{"formula": "SrTeF6", "sg": "C2/m, No. 12", "xc": "SevenNet-l3i5 (machine-learned potential)", "remark": "doubtful", "wavenumber of the lowest-lying optical phonon at the Brillouin zone centre (negative if imaginary) [1/cm]": 36.60}
{"formula": "BeAg2SnO4", "sg": "I-4, No. 82", "case": "fixed BeAg2GeO4 cell", "xc": "v2-sregTM", "computed E_gap [eV]": 0.00}
{"formula": "ScAl4Sb4P", "sg": "I-4, No. 82", "xc": "r2SCAN", "polycrystalline transverse sound velocity [km/s]": 2.389, "Debye characteristic temperature from elastic data [K]": 260.9}
{"formula": "wurtzite InAs", "lab value": "InAs (F-43m): volume = 27.79 Å³/atom (diffraction)", "xc": "GFN1-xTB (tight binding)", "atomic volume [Å³ per atom]": 28.1}
{"formula": "LiLu2RuO6", "sg": "P21/c", "case": "-1.6% uniaxial strain along [010]", "xc": "HISS", "atomic volume [Å³ per atom]": 10.8}
{"formula": "InY4Zn2Al", "sg": "R-3m", "xc": "PET-OMAD-S (machine-learned potential)", "atomic volume [Å³ per atom]": 23.1}
{"formula": "YAlN2", "sg": "P3m1, No. 156", "xc": "LDA", "effective mass of electrons [m_0]": 0.25}
{"formula": "half-Heusler ScPdBi", "sg": "F-43m", "xc": "PET-OMAD-S (machine-learned potential)", "remark": "without LO-TO splitting", "highest Γ-point phonon frequency [1/cm]": 199}
{"formula": "HfVS2Te2", "sg": "P-3m1, No. 164", "case": "fixed HfSnS2Te2 cell", "xc": "rVV10+SOC", "total magnetic moment per atom [Bohr magnetons per atom]": 0.21}
{"formula": "MoPt2", "sg": "I4/mmm", "case": "on the lattice of TaPt2", "xc": "optB86b-vdW", "remark": "doubtful: the average over energy may be far from the value at the Fermi level itself, and can even change the other way", "density of states within about 0.2 eV of the Fermi energy [states/eV per atom]": 0.872}
{"formula": "Pt2Ni2CuRu3", "sg": "Fmmm, No. 69", "xc": "PBEsol", "wavenumber of the lowest-lying optical phonon at the Brillouin zone centre (negative if imaginary) [1/cm]": 63.19}
{"formula": "Ti2C", "sg": "P-3m1", "xc": "HSEsol", "remark": "doubtful: it includes the strain energy of another functional's geometry", "energy relative to the Fd-3m phase [meV atom⁻¹]": 53.66}